Task: estimate the the Boltzmann equation for a metal (on r2SCAN's electron-phonon coupling, with PBEsol's spin-orbit correction) result for HfCu4Be [R3m].
Answer: r2SCAN electron mean free path at 300 K, including any spin-orbit correction 51.4 nm, phonon-limited electrical resistivity at 300 K 17.47 μΩ cm, r2SCAN resistivity of a square wire of width 8 nm at 300 K, including any spin-orbit correction 102.2 μΩ cm, electron Drude lifetime τD at T = 300 K from r2SCAN, with spin–orbit correction if any 83.3 fs, resistivity anisotropy ρ_max/ρ_min (r2SCAN, with any spin-orbit correction) 1.07 and phonon-limited resistivity at 300 K along the most conductive direction (r2SCAN, with any spin-orbit correction) 17.07 μΩ cm

Task: estimate the phonons alone in r2SCAN, at 300 K result for BaMg2Ag3 [Cmcm].
Answer: r2SCAN electron mean free path at 300 K, including any spin-orbit correction 6.9 nm and r2SCAN electron-phonon resistivity at 300 K, SOC-corrected where applicable 32.03 μΩ cm

Task: estimate the phonons alone in r2SCAN, at 300 K result for Sc3Mg2Pd3 [P63/mcm].
Answer: r2SCAN electron mean free path at 300 K, including any spin-orbit correction 2.8 nm and phonon-limited electrical resistivity at 300 K 72.10 μΩ cm

As measured, ZrSi2 (Cmcm) has a resistivity of 35 μΩ cm (295 K).
Q: What does phonons alone in r2SCAN, at 300 K give for zirconium disilicide [Cmcm]?
A: The r2SCAN electron mean free path at 300 K, including any spin-orbit correction is 15.0 nm and the phonon-limited electrical resistivity at 300 K is 17.06 μΩ cm.

Task: estimate the the Boltzmann equation for a metal (on r2SCAN's electron-phonon coupling, with PBEsol's spin-orbit correction) result for Hf2SbO2 [I4/mmm].
Answer: r2SCAN electron mean free path at 300 K, including any spin-orbit correction 9.0 nm, r2SCAN electron-phonon resistivity at 300 K, SOC-corrected where applicable 30.56 μΩ cm, r2SCAN resistivity of a square wire of width 8 nm at 300 K, including any spin-orbit correction 33.8 μΩ cm, electron Drude lifetime τD at T = 300 K from r2SCAN, with spin–orbit correction if any 15.9 fs, maximum-to-minimum directional resistivity ratio 8.01 and electron-phonon resistivity at 300 K along the direction of highest conductivity 21.64 μΩ cm

Q: What does phonons alone in r2SCAN, at 300 K give for Ti2VC3 [Immm]?
A: The r2SCAN electron mean free path at 300 K, including any spin-orbit correction is 4.6 nm and the phonon-limited electrical resistivity at 300 K is 27.41 μΩ cm.

Task: estimate the the Boltzmann equation for a metal (on r2SCAN's electron-phonon coupling, with PBEsol's spin-orbit correction) result for W2CuAl5 [P4/mmm].
Answer: r2SCAN electron mean free path at 300 K, including any spin-orbit correction 33.0 nm, r2SCAN electron-phonon resistivity at 300 K, SOC-corrected where applicable 22.50 μΩ cm, r2SCAN resistivity of a square wire of width 8 nm at 300 K, including any spin-orbit correction 40.1 μΩ cm, electron Drude lifetime τD at T = 300 K from r2SCAN, with spin–orbit correction if any 57.9 fs, resistivity anisotropy ρ_max/ρ_min (r2SCAN, with any spin-orbit correction) 2.37 and phonon-limited resistivity at 300 K along the most conductive direction (r2SCAN, with any spin-orbit correction) 13.82 μΩ cm

Q: What does the Boltzmann equation for a metal (on r2SCAN's electron-phonon coupling, with PBEsol's spin-orbit correction) give for Ta8W [I4/mmm]?
A: The r2SCAN electron mean free path at 300 K, including any spin-orbit correction is 3.5 nm, the r2SCAN electron-phonon resistivity at 300 K, SOC-corrected where applicable is 19.60 μΩ cm, the r2SCAN resistivity of a square wire of width 8 nm at 300 K, including any spin-orbit correction is 18.8 μΩ cm, the electron Drude lifetime τD at T = 300 K from r2SCAN, with spin–orbit correction if any is 5.7 fs, the maximum-to-minimum directional resistivity ratio is 1.74 and the electron-phonon resistivity at 300 K along the direction of highest conductivity is 14.03 μΩ cm.

Q: What does the Boltzmann equation for a metal (on r2SCAN's electron-phonon coupling, with PBEsol's spin-orbit correction) give for Sn5Se6 [C2/m]?
A: The r2SCAN electron mean free path at 300 K, including any spin-orbit correction is 2.5 nm, the r2SCAN electron-phonon resistivity at 300 K, SOC-corrected where applicable is 152.45 μΩ cm, the r2SCAN resistivity of a square wire of width 8 nm at 300 K, including any spin-orbit correction is 165.8 μΩ cm, the electron mean free time in the Drude model at 300 K is 4.52 fs, the resistivity anisotropy ρ_max/ρ_min (r2SCAN, with any spin-orbit correction) is 1.48 and the phonon-limited resistivity at 300 K along the most conductive direction (r2SCAN, with any spin-orbit correction) is 125.32 μΩ cm.

Q: What does phonons alone in r2SCAN, at 300 K give for Sc2AsS [R-3m]?
A: The r2SCAN electron mean free path at 300 K, including any spin-orbit correction is 8.0 nm and the phonon-limited electrical resistivity at 300 K is 18.33 μΩ cm.

Task: estimate the phonons alone in r2SCAN, at 300 K result for Ca2ScO3 [Immm].
Answer: r2SCAN electron mean free path at 300 K, including any spin-orbit correction 6.9 nm and r2SCAN electron-phonon resistivity at 300 K, SOC-corrected where applicable 23.78 μΩ cm

Task: estimate the phonons alone in r2SCAN, at 300 K result for Ti2GeN [P6_3/mmc].
Answer: r2SCAN electron mean free path at 300 K, including any spin-orbit correction 5.7 nm and r2SCAN electron-phonon resistivity at 300 K, SOC-corrected where applicable 19.24 μΩ cm

Task: estimate the phonons alone in r2SCAN, at 300 K result for Ho2Cu4As5 [I4/mmm].
Answer: r2SCAN electron mean free path at 300 K, including any spin-orbit correction 7.3 nm and r2SCAN electron-phonon resistivity at 300 K, SOC-corrected where applicable 31.74 μΩ cm

Task: estimate the phonons alone in r2SCAN, at 300 K result for TiNb5C5 [C2/m].
Answer: r2SCAN electron mean free path at 300 K, including any spin-orbit correction 5.0 nm and phonon-limited electrical resistivity at 300 K 38.67 μΩ cm

Task: estimate the phonons alone in r2SCAN, at 300 K result for AgBr2 [C2/m].
Answer: r2SCAN electron mean free path at 300 K, including any spin-orbit correction 2.3 nm and r2SCAN electron-phonon resistivity at 300 K, SOC-corrected where applicable 99.71 μΩ cm

Q: What does the Boltzmann equation for a metal (on r2SCAN's electron-phonon coupling, with PBEsol's spin-orbit correction) give for Sc3IrAg2 [Cmmm]?
A: The r2SCAN electron mean free path at 300 K, including any spin-orbit correction is 6.0 nm, the phonon-limited electrical resistivity at 300 K is 25.77 μΩ cm, the r2SCAN resistivity of a square wire of width 8 nm at 300 K, including any spin-orbit correction is 32.7 μΩ cm, the electron Drude lifetime τD at T = 300 K from r2SCAN, with spin–orbit correction if any is 11.7 fs, the resistivity anisotropy ρ_max/ρ_min (r2SCAN, with any spin-orbit correction) is 1.27 and the phonon-limited resistivity at 300 K along the most conductive direction (r2SCAN, with any spin-orbit correction) is 23.38 μΩ cm.